DFT results

We ran DFT-PBEsol on ordered Sn0.5Ge1.5Pb in I-4m2, No. 119 (+3% uniaxial strain along [100]) and found that its lattice constant c is 18.51 Å, its density is 6.718 g/cm³, its mean distance to the nearest neighbour is 2.705 Å, its shortest distance from Ge to its first shell of neighbours is 2.674 Å, its longest distance from Ge to its first shell of neighbours is 2.748 Å and its mean transverse strain is -0.849 %.

We ran DFT-PBEsol on δ′-NTi2 (-1% biaxial strain in the (100) plane) and found that its lattice constant c is 8.687 Å, its density is 4.995 g/cm³, its mean distance to the nearest neighbour is 2.021 Å, its shortest distance from Ti to its first shell of neighbours is 2.021 Å, its longest distance from Ti to its first shell of neighbours is 2.071 Å and its strain normal to the (100) plane is 0.560 %. In experiments on unstrained NTi2 (I41/amd), a = 4.14, c = 8.805 Å (diffraction). In experiments on unstrained NTi2 (P42/mnm), the density is 4.913 g/cm³ (X-ray density).

We ran DFT-PBE on Zr6MnTe2 in P-62m (+1.5% biaxial strain in the (10-10) plane) and found that its lattice constant c is 3.692 Å, its density is 7.271 g/cm³, its mean distance to the nearest neighbour is 2.836 Å, its shortest distance from Zr to its first shell of neighbours is 2.629 Å, its longest distance from Zr to its first shell of neighbours is 3.692 Å and its strain normal to the (10-10) plane is -1.323 %.

We ran DFT-PBEsol on BaSrHf2O6 in P4/mmm (-1% biaxial strain in the (100) plane) and found that its lattice constant c is 8.167 Å, its density is 8.144 g/cm³, its mean distance to the nearest neighbour is 2.210 Å, its shortest distance from Ba to its first shell of neighbours is 2.909 Å, its longest distance from Ba to its first shell of neighbours is 2.945 Å and its strain normal to the (100) plane is 0.468 %.